First-principles data

PET-MAD-S 1.6 (machine-learned potential) gives cubic BaF2 in Fm-3m a volume of 19.8 A^3/atom. When it is measured, the volume is 19.86 Å³/atom (diffraction).
HSE12s gives Sr6SeTe5(010) surface in C2/m (6.9 Å slab) a calculated band gap of 1.67 eV.
r2SCAN meta-GGA predicts that CaY5Ag3 in Amm2 has a calculated density of 5.366 g/cm3, a mean NN distance of 2.938 Å, a lattice parameter along the a axis of 5.008 Å, a cell length b of 13.15 Å, a length of lattice vector c of 7.598 Å and an average distance between Ca and its 4 nearest neighbours of 3.043 Å.
HSE06 hybrid DFT gives PdAuIn2 in P4/mmm (remark: doubtful) a density of states N(E) averaged over approximately E_F ± 0.4 eV of 0.223 states/eV per atom.
r2SCAN meta-GGA predicts that Y5Cu4Al(101) surface in P4/mmm (10.1 Å slab) has a calculated band gap of 0.00 eV.
vdW-DF3-opt1 predicts that the neutral B interstitial in Sr3Zn8Ga3 in C2/m (28-site supercell) has a density of states N(E) averaged over approximately E_F ± 0.4 eV of 0.415 states/eV per atom.
r2SCAN meta-GGA gives a neutral Ca self-interstitial in ordered CaPt2Ga1.5Al0.5 in P-4m2 (30-atom cell, chemical potentials of the pure elements) an energy of formation of 3.07 eV.
r2SCAN+D3(BJ)-ATM gives Cu substituting for Mg (site 2 of 2) in Mg2Cd3Zn3S8 in Pm (1 in 4) (remark: doubtful: the moment doesn't fit the electron count, so bands are partly filled on this k-mesh) a calculated widest DOS gap near the Fermi level E_F of 1.893 eV and a calculated electronic gap between occupied and empty levels of 0.000 eV.